Computed values

With r2SCAN, we obtain for ScHf₂Hg₂ in I4/mmm, No. 139 an average volume per atom of 21.4 A^3/atom.

Calculations on Na₂Pb₃Se₅ in C2/m, No. 12 with r2SCAN yield an average volume per atom of 26.8 A^3/atom.

Calculations on LuCuTe₂ in P3m1, No. 156 with r2SCAN yield an average volume per atom of 27.4 A^3/atom.

Calculations on Ga₂CrSbTe₃ in R3m, No. 160 with r²SCAN+rVV10 yield an average volume per atom of 28.3 A^3/atom.

With r²SCAN+rVV10, we obtain for Cu₂Mg₇O₁₀ in C2/m, No. 12 an average volume per atom of 9.5 A^3/atom.

With r²SCAN+rVV10, we obtain for GdAgGe in P6̄2m, No. 189 an average volume per atom of 20.8 A^3/atom. In experiments on GdAgGe (P-62m), the volume is 20.92 Å³/atom (diffraction).

Calculations on Li2TiS3 in Immm with r2SCAN yield an average volume per atom of 16.1 A^3/atom.

With r2SCAN, we obtain for KNO3 in R3m an average volume per atom of 15.1 A^3/atom. In the lab, it shows a volume of 15.04 Å³/atom (123 K, diffraction).

Calculations on KCd₂AlS₄ in I4̄2m, No. 121 with r²SCAN+rVV10 yield an average volume per atom of 23.8 A^3/atom.

With r2SCAN, we obtain for Na₂CaSiO₄ in Pc, No. 7 an average volume per atom of 14.2 A^3/atom. Experimentally, Na2CaSiO4 (P213) has a volume of 13.08 Å³/atom (diffraction).

Calculations on PbF₂ in P6₃mc, No. 186 with HSE06 yield an average volume per atom of 17.6 A^3/atom. Experiment gives PbF2 (Fm-3m) a volume of 17.38 Å³/atom (diffraction).

With HSE06, we obtain for GeO₂ in Cmcm, No. 63 an average volume per atom of 10.3 A^3/atom. Measurements on GeO2 (P42/mnm) find a volume of 9.23 Å³/atom (diffraction).

Calculations on Rb₂Co₂O₅ in Fdd2, No. 43 with r²SCAN+U yield an average volume per atom of 17.8 A^3/atom.

With r2SCAN, we obtain for CeFe₈Al₄ in I4/mmm, No. 139 an average volume per atom of 14.2 A^3/atom.

With r2SCAN, we obtain for BeTa₄N₅ in R3m, No. 160 an average volume per atom of 10.2 A^3/atom.

Calculations on BaEuTe₄ in P4/nbm, No. 125 with PBE yield an average volume per atom of 36.1 A^3/atom.

Calculations on GdFe4Ga2Al6 in Immm with r2SCAN yield an average volume per atom of 14.6 A^3/atom.

With r²SCAN+U, we obtain for CrTaO₄ in Cmmm, No. 65 an average volume per atom of 10.9 A^3/atom.

Calculations on K₄Mn₂OsAs₄ in I4̄2m, No. 121 with r²SCAN+rVV10 yield an average volume per atom of 25.4 A^3/atom.

Calculations on Rb₂CrI₄Br in I4mm, No. 107 with r²SCAN+U yield an average volume per atom of 43.3 A^3/atom.

Calculations on Na2(N3)F in C2/m with r2SCAN yield an average volume per atom of 13.0 A^3/atom.

Calculations on LiY₃Zn₂Bi₄ in P6₃/mmc, No. 194 with r2SCAN yield an average volume per atom of 27.1 A^3/atom.

With r²SCAN+rVV10, we obtain for Cs₄SnTe₂Se in Cm, No. 8 an average volume per atom of 49.0 A^3/atom.

With r²SCAN+U, we obtain for CrSbO₃ in R3m, No. 160 an average volume per atom of 12.5 A^3/atom.